{"formula": "NiPd3", "sg": "P4/nmm", "xc": "r2SCAN", "atomic volume [Å^3/atom]": 14}
{"formula": "ordered In0.25Ga0.75N", "sg": "P-43m", "xc": "HSE06", "computed smallest direct gap [eV]": 2.16, "mass per unit volume [g/cc]": 6.40, "energy relative to competing phases [meV per atom]": 74, "observed": "In0.25Ga0.75N (alloy, P63mc): band gap 2.55 eV (film, 105 nm, 295 K, optical transmission)"}
{"formula": "ThHf2O6 (10-1) surface", "sg": "C2/m", "case": "against: GaN", "xc": "band alignment (HSE06, as a correction to r²SCAN)", "HSE06 conduction band offset relative to GaN [eV]": 2.17, "HSE06 valence band offset (hole barrier) from GaN [eV]": 1.30, "HSE06 limiting barrier height from GaN at the most stable surface [eV]": 1.30}
{"formula": "CrB-type HfPt", "xc": "r2SCAN", "mass per unit volume [g/cc]": 16.63, "cohesive energy [eV per atom]": 7.24, "electronic density of states at the Fermi level N(E_F) [per eV per atom]": 0.399}
{"formula": "Al2GeO5 (010) surface", "sg": "Cc", "xc": "r2SCAN", "γ_surf [J/m2]": 2.1}
{"formula": "NiScO3 (10-2) surface", "sg": "P21/c", "xc": "r2SCAN", "γ_surf [J/m2]": 1.6}
{"formula": "Sc3As2S (010) surface", "sg": "Immm", "xc": "r²SCAN+rVV10", "γ_surf [J/m2]": 0.9}
{"formula": "Bi4Si3O12", "sg": "I-43d", "xc": "r2SCAN", "computed bandgap [eV]": 4.6, "observed": "optical gap 4.35 eV (single crystal, transmission cut-off wavelength)"}
{"formula": "ordered MgTe0.75S0.25", "sg": "Pmm2", "xc": "DD-r²SCANH with spin-orbit coupling", "computed bandgap [eV]": 3.3}
{"formula": "AgCd2AlS4", "sg": "I-42m", "xc": "r2SCAN", "mass per unit volume [g/cc]": 4.35, "energy relative to competing phases [meV per atom]": 0, "cohesive energy [eV per atom]": 3.41}
{"formula": "BiTi11Ge11TaO48", "sg": "Amm2", "xc": "HSE06", "magnetic moment [μB/atom]": 0.0}
{"formula": "Cu3TiO4", "sg": "C2/m", "xc": "HSE06", "computed bandgap [eV]": 2.1, "observed": "Cu3TiO4 (phase not stated): optical gap 2.15 eV (powder, Tauc plot with exponent 1/2, UV-Vis DRS Tauc plot)"}